Computed values

MACE-MPA-0 (machine-learned potential) predicts that trigonal Zn<sub>2</sub>Hg<sub>4</sub>S<sub>3</sub>Se<sub>3</sub> (space group #156) has a bulk modulus B<sub>0</sub> of 46 GPa. r2SCAN predicts that monoclinic Ga<sub>3</sub>InN<sub>3</sub>As (space group #8) has a mean density of states in a window of roughly ±0.2 eV centred on E<sub>F</sub> of 0.045 states/eV per atom. PBEsol gives tetragonal SnCu<sub>2</sub>Ag (space group #119) a bulk modulus B<sub>0</sub> of 118 GPa. r2SCAN predicts that monoclinic Ga<sub>2</sub>Au<sub>2</sub>Te<sub>3</sub>Se (space group #5) (remark: doubtful: the cell and its end members may not have kept one structure) has a mixing energy relative to AuGaTe<sub>2</sub> and AuGaSe<sub>2</sub> in the I-42d structure of 8.630 meV per atom. MACE-MPA-0 (machine-learned potential) predicts that trigonal Zn<sub>2</sub>Cd<sub>2</sub>S<sub>3</sub>Te (space group #156) has a cell volume per atom of 25.3 Å3/atom. HSE06 predicts that orthorhombic SnFe<sub>2</sub>Si (space group #71) has a mean density of states in a window of roughly ±0.4 eV centred on E<sub>F</sub> of 0.152 states/eV per atom. r2SCAN predicts that monoclinic LuLaSi<sub>2</sub>O<sub>7</sub> (space group #5) has a ΔE<sub>f</sub> of -3.46 eV atom⁻¹. PET-OMAD-S (machine-learned potential) gives orthorhombic Ge<sub>2</sub>Sn<sub>3</sub> (space group #74) a ΔE<sub>f</sub> of 0.05 eV atom⁻¹. PBEsol gives monoclinic Tl<sub>2</sub>CaI<sub>4</sub> (space group #12) (-2.4% uniaxial strain along [010]) (remark: without LO-TO splitting) a top zone-centre optical mode of 186 cm-1. BEEF-vdW gives Ta2NbRu2Cu (space group P4mm) a cell volume per atom of 15.9 Å3/atom. r2SCAN gives monoclinic Y<sub>2</sub>Ba<sub>2</sub>O<sub>5</sub> (space group #12) (-1.5% uniaxial strain along [100]) a lowest zone-center optical phonon frequency (negative if imaginary) of 87.52 cm-1, an orientationally averaged electronic relative permittivity ε<sub>r</sub>,∞ of 3.923 and a direction-averaged n(0) of 1.981. SevenNet-0 (machine-learned potential) gives monoclinic Al<sub>2</sub>InNAs<sub>2</sub> (space group #8) (remark: doubtful: it relaxed to a cell whose proportions differ from the given one's by over 8%) a cell volume per atom of 19.5 Å3/atom. r²SCAN+rVV10 gives tetragonal NiLaGe<sub>3</sub> (space group #107) a mean density of states in a window of roughly ±0.2 eV centred on E<sub>F</sub> of 0.228 states/eV per atom. r2SCAN gives hexagonal NiTiSi (space group #189) a cell volume per atom of 12.9 Å3/atom. In experiments on NiTiSi (Pnma), the volume is 13.19 Å³/atom (diffraction). optB88-vdW gives cubic InTi<sub>3</sub>B (space group #221) a theoretical E<sub>g</sub> of 0.00 eV. HSE06 predicts that orthorhombic SnCo<sub>2</sub>Zr<sub>2</sub> (space group #65) (remark: doubtful: it relaxed to a cell whose proportions differ from the given one's by over 8%) has a cell volume per atom of 17.2 Å3/atom.